formula	space group	case	experiment	theory	result
La3Ir2PtSn3	P31m	-	-	r2SCAN+SOC	DOS within ~0.4 eV of EF 0.449 states/eV per atom
cubic Al₂Pd	No. 225	Ru_Pd, 1 in every 16 substituted	-	TM	DOS within ~0.4 eV of EF 0.381 states/eV per atom
cubic InNb₃	No. 223	Au_In, Au doping level: 25%	-	LDA (VWN)	DOS within ~0.4 eV of EF 1.267 states/eV per atom
hexagonal GaV₄C₃	No. 194	S_C (site 1 of 2), S doping level: 5.56%	-	v2-sregTM	DOS within ~0.4 eV of EF 0.477 states/eV per atom
Sc3CoCu2	P4/mmm	-	-	r²SCAN	DOS within ~0.4 eV of EF 0.599 states/eV per atom; spin polarisation near the Fermi level 7.24 %; maximum local spin moment 1.136 Bohr magnetons
rhombohedral Bi₄AuPd₂	No. 166	v_Pd×, supercell size: 28 atoms	-	HSE	DOS within ~0.4 eV of EF 0.361 states/eV per atom
MgV2O4	R3m	-	MgV2O4 (tetragonally distorted spinel, I-4m2): ordered moment = 0.47 μB (for V, neutron diffraction)	GGA-PBEsol	DOS within ~0.4 eV of EF 0.541 states/eV per atom; spin polarisation near the Fermi level 80.97 %; maximum local spin moment 1.577 Bohr magnetons
Ta4NbMo2C7	Cm	-	-	MS-PBEl	DOS within ~0.4 eV of EF 0.387 states/eV per atom
A15 Mo₃Si	-	Rh_Mo, 1 in every 24 substituted	-	HSEsol	DOS within ~0.4 eV of EF 0.411 states/eV per atom
tetragonal AlRh₃La₂Si₄	No. 115	-	-	GGA-PBEsol	DOS within ~0.4 eV of EF 0.573 states/eV per atom
orthorhombic In₄N₃As	No. 25	Si_In (next to 2 N), 1 in every 16 substituted	-	OFR2	DOS within ~0.4 eV of EF 0.082 states/eV per atom
tetragonal AgTi₃	No. 129	Li_Ag, 1 in every 8 substituted	-	GGA-PBEsol	DOS within ~0.4 eV of EF 1.157 states/eV per atom